DFT results

Formula & Symmetry & Case & Theory & Remark & Result & experimental value \\
\hline
YScCu₂O₂Te₂ & P4mm & - & r²SCAN & without LO-TO splitting & highest zone-center phonon 504 cm⁻¹ & - \\
Zr3C2As & P63/mmc & on the lattice of Ti3C2As & r²SCAN+D3(BJ) & - & density of states within about 0.4 eV of the Fermi level 0.311 states/eV per atom & - \\
GaAl₄N₅ & I4̄ & - & SevenNet-l3i5 (machine-learned potential) & - & bulk modulus 193 GPa & - \\
TiPS & Immm & - & r²SCAN & - & lowest optical phonon at the zone centre (negative if imaginary) 165.5 cm⁻¹ & - \\
Cd₃Zn₄Se₇ & R3m & +2% biaxial strain in the (0001) plane & r²SCAN & - & energy relative to the unstrained cell 6.293 meV/atom; mean in-plane stress, positive in tension 1.948 GPa & - \\
Be₂Cd₂HgSe₅ & R3m & - & r²SCAN & - & volume 24.1 Å³ per atom & - \\
KBiO₂ & C2/c & +2% biaxial strain in the (010) plane & r²SCAN & - & lattice constant a 8.012 Å; lattice constant b 7.801 Å; lattice constant c 6.086 Å; density 5.968 g/cm³; mean distance to the nearest neighbour 2.257 Å; shortest distance from Bi to its first shell of neighbours 2.089 Å & KBiO2 (C2/c): a = 7.831, b = 7.909, c = 5.969 Å (single crystal, single-crystal diffraction, on the paper's own axes) \\
GeSnS₃Te & P3m1 & -1% biaxial strain in the (0001) plane & r²SCAN+D3(BJ) & - & lattice constant a 3.582 Å; lattice constant c 12.29 Å; density 5.046 g/cm³; mean distance to the nearest neighbour 2.564 Å; shortest distance from Sn to its first shell of neighbours 2.545 Å; longest distance from Sn to its first shell of neighbours 2.545 Å & - \\
In₄AlAs₅ & I4̄ & - & r²SCAN & - & electron effective mass 0.04 electron masses & - \\
Rb₃VSe₄ & I4̄3m & - & r²SCAN & - & electron effective mass 1.20 electron masses & - \\
Zr₄W & I4/m & on the lattice of Ti4W & r²SCAN & - & mean distance to the nearest neighbour 2.716 Å; mean distance from the Zr site to its 14 nearest neighbours 2.995 Å & - \\
TiAsPS₆ & R3 & - & rVV10 & - & bulk modulus 22 GPa & - \\
TiPt2Se6 & P-3m1 & at 8 GPa & r²SCAN+D3(BJ) & - & volume 18.9 Å³ per atom & - \\
Pb₃As₄ & P4̄3m & - & r²SCAN & - & formation energy 0.14 eV per atom & - \\
IrSF & P3m1 & at 6 GPa & r²SCAN+D3(BJ) & - & volume 14.0 Å³ per atom & - \\
HfZnBi & I4/mmm & on the lattice of TiZnBi & mBEEF & - & computed band gap 0.00 eV & - \\
In₃Ga₂AlN₆ & Pmm2 & - & B3PW91 & - & computed smallest direct gap 1.976 eV & - \\
P₈Se₃S & P1 & - & HSE06+D3(BJ) & - & highest zone-centre vibration of the computed cell 522.8 cm⁻¹; energy of mixing from P2Se and P2S in the C2/m structure 0.355 meV/atom & - \\
CsHgBiF₆ & P3 & - & SevenNet-l3i5 (machine-learned potential) & - & volume 16.5 Å³ per atom & - \\
SiGe2P4 & Fd-3m & - & r²SCAN & - & density of states within about 0.4 eV of the Fermi level 0.440 states/eV per atom; highest zone-centre vibration of the computed cell 389.9 cm⁻¹; energy of mixing from Ge3P4 and Si3P4 in the Fd-3m structure 46.62 meV/atom & - \\
GaAlNAs & R3m & - & MS-B86bl & - & volume 16.3 Å³ per atom & - \\
MgCd₄Te₅ & I4̄m2 & -1% biaxial strain in the (001) plane & PET-OMat-S (machine-learned potential) & - & lowest optical phonon at the zone centre (negative if imaginary) 28.05 cm⁻¹ & - \\
NaAg2ScCl6 & R-3 & +1% uniaxial strain along [1-100] & r²SCAN & without LO-TO splitting & highest zone-center phonon 284 cm⁻¹ & - \\
MgCdSnSe₂S & Cm & - & PET-OMat-S (machine-learned potential) & - & transverse speed of sound in a polycrystal 2.200 km/s; elastic Debye temperature 256.4 K & - \\
ZrNbRu₂ & Fm3̄m & - & TM & - & density of states within about 0.2 eV of the Fermi level 0.874 states/eV per atom; mean Fermi velocity 3.581 10⁵ m/s & - \\
ScGaY2N4 & Cmmm & - & PET-OMAD-S (machine-learned potential) & - & shear modulus (Hill average) 106.8 GPa; Young's modulus (Hill average) 264.0 GPa; Poisson's ratio (Hill average) 0.236; longitudinal speed of sound in a polycrystal 7.344 km/s; transverse speed of sound in a polycrystal 4.319 km/s; elastic Debye temperature 611.9 K & - \\
Na₂CaGeCl₆ & R3 & - & LMBJ & - & computed smallest direct gap 4.852 eV & - \\
Ba₄SnGe₃O₁₂ & P1 & - & PBEsol & - & hole mass (harmonic mean over directions) 2.812 m_e; shear modulus (Hill average) 23.20 GPa; Young's modulus (Hill average) 61.07 GPa; highest zone-centre vibration of the computed cell 770.8 cm⁻¹; energy of mixing from BaGeO3 and BaSnO3 in the P212121 structure 13.14 meV/atom; Poisson's ratio (Hill average) 0.316 & - \\
LuRhH₆ & R3̄m & on the lattice of LaRhH6 & PBEsol & - & mean distance to the nearest neighbour 1.758 Å; mean distance from the Lu site to its 12 nearest neighbours 2.510 Å & - \\
Ti₃Al₅ & Pmm2 & on the lattice of Cu3Al5 & PBEsol & - & density of states within about 0.2 eV of the Fermi level 0.861 states/eV per atom & - \\
Cu₂TiAs₂ & P3̄m1 & - & LDA & - & density of states within about 0.2 eV of the Fermi level 0.247 states/eV per atom & - \\
SrH2S2 & P-3m1 & - & TASK & - & computed band gap 5.15 eV & - \\